{"compound": "ZnRuB₄", "space_group": "Pmm2", "method": "PET-OMat-S (machine-learned potential)", "remark": "without LO-TO splitting", "highest zone-center phonon frequency [cm⁻¹]": 771}
{"compound": "Bi₄Se₄I₃Br", "space_group": "Pm", "method": "rev-vdW-DF2", "remark": "doubtful: the cell and its end members may not have kept one structure", "energy of mixing from BiSeI and BiSeBr in the Pnma structure [meV/atom]": 2.535}
{"compound": "(112̄0) AlInSb₂ surface", "space_group": "P3m1", "system": "t_film = 4.5 Å", "method": "PBE", "surface energy [J/m²]": 0.34}
{"compound": "GeSi4", "space_group": "Cm", "system": "Ga substituting for Ge (site 1 of 2), 25% Ga", "method": "r²SCAN", "lattice constant a [Å]": 12.89, "lattice constant b [Å]": 3.837, "lattice constant c [Å]": 9.560, "mean distance from the doped site to its 4 nearest neighbours [Å]": 2.407, "change in volume per atom [%]": 0.233}
{"compound": "Bi₂Sb₂Se₃Te₃", "space_group": "C2/m", "system": "2D sheet, 2L", "method": "HSE06@PBE", "calculated band gap [eV]": 0.60}
{"compound": "In6P5As", "space_group": "R3", "method": "r²SCAN", "remark": "doubtful: it includes the strain energy of another functional's geometry", "formation energy [eV per atom]": -0.36}
{"compound": "WMoS₂Te₂", "system": "2D sheet", "method": "r²SCAN", "lattice constant a [Å]": 3.367, "mean distance to the nearest neighbour [Å]": 2.518, "height between the outermost atoms [Å]": 3.361, "mean distance from W to its 6 nearest neighbours [Å]": 2.571, "mean distance from Mo to its 6 nearest neighbours [Å]": 2.574}
{"compound": "chalcopyrite AgGaS2", "space_group": "I-42d", "system": "neutral Ag vacancy, 32-atom cell, from the pure elements", "method": "MACE-MPA-0 (machine-learned potential)", "formation energy [eV]": 0.67}
{"compound": "ε-FeSi", "space_group": "P213", "method": "PBE", "formation energy [eV per atom]": -0.51, "expt.": "formation enthalpy -78.659 kJ/mol, or -0.40762 eV/atom (298 K)"}
{"compound": "(101̄0) dhcp Co surface", "system": "t_film = 8.6 Å", "method": "PET-OMat-S (machine-learned potential)", "surface energy [J/m²]": 2.27, "expt.": "Co (phase not stated): mean surface energy 2.282 J/m² (high temperature, printed temperature unit doubtful)"}
{"compound": "(110) chalcopyrite AlAgS₂ surface", "system": "t_film = 4.0 Å", "method": "PBEsol", "electron affinity [eV]": 3.64}
{"compound": "NbTaY₂O₈", "space_group": "C2", "system": "neutral oxygen-site vacancy (V_O) (site 4 of 4), calculated in a cell of 24 atoms", "method": "r²SCAN", "largest shift of a host atom [Å]": 0.246}
{"compound": "Al₂Ga₄P₃SbAs₂", "space_group": "Cm", "method": "SCAN", "remark": "doubtful: it includes the strain energy of another functional's geometry", "energy of mixing from Ga4Al2P3As3 and Ga4Al2P3Sb3 in the Cm structure [meV/atom]": 0.720}
{"compound": "(101̄0) SnLi₂F₆ surface", "space_group": "P3̄1m", "system": "t_film = 17.5 Å", "method": "PBE", "surface energy [J/m²]": 0.24}
{"compound": "YCI", "system": "tellurium-on-iodine substitution (Te_I) in a sheet, substituted fraction x = 1/8", "method": "AM05", "density of states within about 0.4 eV of the Fermi level [states/eV per atom]": 0.262}
{"compound": "CdMgS₂", "space_group": "I4̄2d", "method": "HSE06@PBE", "calculated widest gap near the Fermi level [eV]": 3.119, "calculated gap between filled and empty levels [eV]": 3.119}
{"compound": "CoNiSi2", "space_group": "P21", "system": "(100) surface, 13.2 Å film", "method": "PBEsol", "work function [eV]": 5.03}
{"compound": "Ca6Pb2NSe", "space_group": "Fm-3m", "system": "Cl substituting for Se, 1 in 4", "method": "PBEsol", "remark": "doubtful", "density of states within about 0.4 eV of the Fermi level [states/eV per atom]": 0.290}
{"compound": "CuAlTe2", "space_group": "I-42d", "system": "(110) surface, 8.6 Å film", "method": "PBE+D3(BJ)", "calculated smallest direct gap [eV]": 1.282, "expt.": "bulk CuAlTe2 (I-42d): band gap 2.06 eV"}
{"compound": "In₂AlNP₂", "space_group": "Pm", "method": "PBE0", "calculated band gap [eV]": 1.18}
{"compound": "InTe", "space_group": "Fm-3m", "system": "(001) surface, 18.9 Å film", "method": "revPBE", "surface energy [J/m²]": 0.11}
{"compound": "C54-TiSi₂", "system": "gallium-on-silicon substitution (Ga_Si), Ga doping level: 25%", "method": "PBEsol", "lattice constant a [Å]": 4.826, "lattice constant b [Å]": 8.272, "lattice constant c [Å]": 8.621, "mean distance from the doped site to its 10 nearest neighbours [Å]": 2.689, "change in volume per atom [%]": 3.983}
{"compound": "MoP₂", "space_group": "Cmc2₁", "method": "PBEsol", "density of states within about 0.2 eV of the Fermi level [states/eV per atom]": 0.166}
{"compound": "HfTi3N4", "space_group": "C2/m", "system": "(010) surface, 4.6 Å film", "method": "PBEsol", "mean distance to the nearest neighbour [Å]": 2.051, "distance between the film's outermost nuclei [Å]": 3.010, "shortest distance between two atoms [Å]": 2.016}